Simulation summary

Formula & Space group & Case & experiment & Theory & Remark & Result \\
\hline
MgCd5Se3Te3 & P3m1 & - & - & PBE+D3(BJ) & doubtful: the cell isn't fully relaxed & average volume per atom 31.5 Å³ per atom \\
NaMoO2 & R-3m & +1.2% biaxial strain in the (0001) plane & unstrained NaMoO2 (α-NaFeO2 type, R-3m): a = 2.92, c = 17.12 Å & PBEsol & - & a-axis length 2.860 Å; unit-cell edge length c 17.61 Å; theoretical density 6.026 g/cm^3; mean nearest-neighbour distance 2.170 Å; smallest first-neighbour distance of oxygen 2.129 Å; longest O–X distance (X = first-shell neighbor) 2.294 Å \\
SnHfSiO6 & P2, #3 & ε_[010] = -3%, uniaxial & - & LDA & - & average volume per atom 19.6 Å³ per atom \\
Ga3Al2Sb3Bi2 & R3m, #160 & +2% (0001) biaxial strain & - & PBEsol & - & out-of-plane strain normal to (0001) -1.049 % \\
InGaTe2 & P-6m2, #187 & - & - & PBE+D3(BJ) & - & average volume per atom 32.5 Å³ per atom \\
TiMoS2Te2 & P3m1, #156 & - & - & LDA & - & near-Fermi-level density of states (DOS, window half-width ≈ 0.2 eV) 0.456 states/eV per atom \\
α-tin(II) sulfide & - & - & volume = 24.31 Å³/atom (diffraction) & LDA & - & average volume per atom 23.0 Å³ per atom \\
Ni2GeSi & P21/m & -2% biaxial strain in the (001) plane & - & LDA & - & near-Fermi-level density of states (DOS, window half-width ≈ 0.4 eV) 0.297 states/eV per atom; energy relative to the unstrained structure 9.796 meV/atom; average in-plane stress (tensile positive) -6.188 GPa \\
Co2NiAg & Pmm2, #25 & - & - & LDA & - & near-Fermi-level density of states (DOS, window half-width ≈ 0.2 eV) 1.210 states/eV per atom; avg. Fermi velocity vF 2.290 10⁵ m/s; spin polarisation in the vicinity of the Fermi level -71.06 %; highest spin magnetic moment among all atomic sites 1.649 Bohr magnetons \\
Mn6InZnN2 & P4/mmm, #123 & - & - & SevenNet-0 (machine-learned potential) & without LO-TO splitting & highest Γ-point phonon frequency 491 cm⁻¹ \\
Hf2ZrNbS8 & P-4m2, #115 & - & - & MACE-MPA-0 (machine-learned potential) & - & enthalpy of formation -1.13 eV atom⁻¹ \\
Sc3AlN4 & R-3m, #166 & - & - & PBEsol & - & elastic stiffness coefficient c44 149.5 GPa \\
Sr3NiIrO6 & R-3c, #167 & - & - & PBE+U & - & net magnetization 0.23 μB/atom \\
Pb5SSe4 & R-3m & - & - & PET-OMat-S (machine-learned potential) & - & average volume per atom 29.4 Å³ per atom \\
CoMnV2O7 & C2, #5 & ε_[010] = -3%, uniaxial & - & PBEsol & - & net magnetization 0.68 μB/atom \\
TiCoNiSi3 & R3m & +1% biaxial strain in the (0001) plane & - & PET-OMat-S (machine-learned potential) & - & energy relative to the unstrained structure 2.140 meV/atom; average in-plane stress (tensile positive) 2.405 GPa \\
Mo2S3Se & P3m1, #156 & -1.5% (0001) biaxial strain & - & PBEsol & - & me* 0.50 mₑ \\
CdGeAs4P2 & P-6m2, #187 & - & - & PBEsol & - & enthalpy of formation 0.13 eV atom⁻¹ \\
KAu3S2 & C2/m, #12 & uniaxially strained by +2.25% along [001], zero transverse strain & - & PBE0@PBE & - & calculated VBM–CBM gap 2.76 eV \\
cubic tungstic oxide & - & - & WO3 (P21/c): volume = 13.24 Å³/atom (diffraction) & PBEsol & - & average volume per atom 13.8 Å³ per atom \\
Pt2NiGe2 & Amm2, #38 & - & - & PBEsol & - & near-Fermi-level density of states (DOS, window half-width ≈ 0.2 eV) 0.421 states/eV per atom \\
CrNbVN3 & P-62c, #190 & - & - & PBE & - & theoretical density 6.488 g/cm^3; mean nearest-neighbour distance 1.950 Å; a-axis length 5.009 Å; unit-cell edge length c 5.604 Å \\
HfO2 (hafnium dioxide) & P2_1/c, #14 & lattice parameters set to TiO2 values & - & PBEsol & - & me* 0.85 mₑ \\
ScCu2AlO4 & P-3m1, #164 & - & - & SevenNet-l3i5 (machine-learned potential) & - & frequency of the lowest Γ-point optical mode (negative values denote imaginary frequencies) 61.19 cm⁻¹ \\
Zn3MoN4 & Pmc2_1, #26 & - & - & r2SCAN & - & direction-averaged hole mass mh (harmonic mean) 1.557 mₑ; E − E(Pmn21 ordering) 146.6 meV/atom \\
CrFe2F9 & P-3m1, #164 & - & - & PBE+U & - & a-axis length 5.503 Å; unit-cell edge length c 6.738 Å \\
Ba2ZrPbO6 & P4/mmm, #123 & +2.4% (001) biaxial strain & - & PBEsol & doubtful & direction-averaged hole mass mh (harmonic mean) 1.431 mₑ \\
GaAlP2 & P-4m2, #115 & - & - & r2SCAN+D3(BJ) & - & average volume per atom 20.3 Å³ per atom \\
Ba2ZrTiO6 & P4/mmm & +1% biaxial strain in the (100) plane & - & PBE+U & doubtful & me* 0.80 mₑ \\
In2AlP3 & P3m1, #156 & - & - & HSE03 & - & calculated VBM–CBM gap 1.91 eV \\
ThP2C & R-3m, #166 & - & - & PBEsol & - & near-Fermi-level density of states (DOS, window half-width ≈ 0.4 eV) 0.470 states/eV per atom \\
CoNiCu & Imm2 & - & - & PET-OMat-S (machine-learned potential) & without LO-TO splitting & highest Γ-point phonon frequency 257 cm⁻¹ \\